formula & space group & case & method & result & experiment \\
\hline
LaTbO$_3$ & Pnma, #62 & treated as non-magnetic & r2SCAN+U & average volume per atom 15.5 Å³/atom & - \\
beta-manganese(II) tetraborate & - & double counting: following, bands: pbesol, kelvin: 600 & PBEsol+DMFT at 600 K, paramagnetic & PM-phase electronic gap within DMFT 6.6 eV; largest PM-state long-lived site magnetic moment along one axis calculated with DMFT 4.87 Bohr magnetons; largest DMFT instantaneous on-site magnetic moment (z component) 4.88 Bohr magnetons & - \\
NaV$_3$O$_6$ & P6$_3$/m, #176 & - & r2SCAN, at 300 K with vibrations & V(300 K) from r2SCAN with phonon contributions 10.68 Å³/atom & - \\
C5HB2N2 & R-3m & - & r2SCAN+rVV10 & total magnetic moment per atom 0.00 μ_B/atom & - \\
MoO (molybdenum(II) oxide) & P4$_1$, #76 & - & r2SCAN & E$_{form}$ -1.48 eV/atom & - \\
SrMnGa2O6 & Pnma & - & r2SCAN+U & density ρ 4.89 g/cm³; energy relative to the most stable decomposition products 60 meV/atom & - \\
BaSb$_2$Te$_4$ & P2$_1$/c, #14 & - & HSEsol & E$_{form}$ -0.66 eV/atom & - \\
TiSi$_2$O$_5$ & P1, #1 & - & r2SCAN+U & calculated minimum direct band gap 0.85 eV & - \\
FeBr$_2$ (iron dibromide) & Pnnm, #58 & - & r2SCAN+U+rVV10 & average volume per atom 24.6 Å³/atom & FeBr2 (P-3m1): volume 25.63 Å³/atom (293 K, diffraction) \\
TaCo3 & P63/mmc & - & r2SCAN & max. atomic moment 0.90 Bohr magnetons; magnetic polarization J 0.45 T; abs((N_↑ − N_↓)/(N_↑ + N_↓)) at E$_F$ 93 %; E(lowest non-FM order) − E(FM) 7 meV per magnetic atom & - \\
MgGaAt$_5$ & P$\bar{3}$m1, #164 & - & r2SCAN+rVV10 & average volume per atom 48.0 Å³/atom & - \\
Ag$_4$MnO$_3$S & P1, #1 & - & r2SCAN+rVV10 & E$_{form}$ -0.90 eV/atom & - \\